## FeCr5Se3Te3 in P3m1, No. 156, -1.5% biaxial strain in (0001), no Poisson relaxation
r²SCAN results
calculated electronic band gap: 0.00 eV

## AgCsO in Cmcm, No. 63
PBE results
calculated electronic band gap: 1.47 eV

## AlB2-type VB2 in P6/mmm, No. 191
revPBE results
calculated electronic band gap: 0.00 eV
experiment: band gap = 0 eV (a metal, no gap)

## Al4TeSe2S in P3m1, No. 156
HSEsol results
calculated electronic band gap: 1.30 eV

## InAg2Au in P3m1, No. 156
RPBE results
calculated electronic band gap: 0.00 eV

## Nb2LiCsO6 in P4/mmm, No. 123
r2SCAN0 results
calculated electronic band gap: 3.59 eV

## zinc-blende ZnO, (111) biaxial strain, ε = -1%
HSE06@PBE results
calculated electronic band gap: 2.36 eV
experiment: unstrained ZnO (zinc blende, F-43m): band gap = 3.27 eV

## GeSiO4 in Cmmm, -0.75% biaxial strain in the (001) plane
PBE0@PBE results
calculated electronic band gap: 5.38 eV

## Ni3Co3FeHf in P4mm, No. 99
PBE results
calculated electronic band gap: 0.00 eV

## TaO2F in P4_2/mmc, No. 131
HSE06@PBE results
calculated electronic band gap: 3.93 eV
experiment: TaO2F (perovskite-type with empty A site, Pm-3m): band gap = 4.1 eV (powder, diffuse reflectance)

## NbScO4 in P-4m2, No. 115
PW91 results
calculated electronic band gap: 1.88 eV
experiment: NbScO4 (monoclinic wolframite-type, P2/c): band gap = 4.8 eV (powder, UV-vis diffuse reflectance)

## Ga3InO6 in R3
PBEsol results
calculated electronic band gap: 2.10 eV
experiment: (In0.25Ga0.75)2O3 (alloy): band gap = 4.55 eV (film)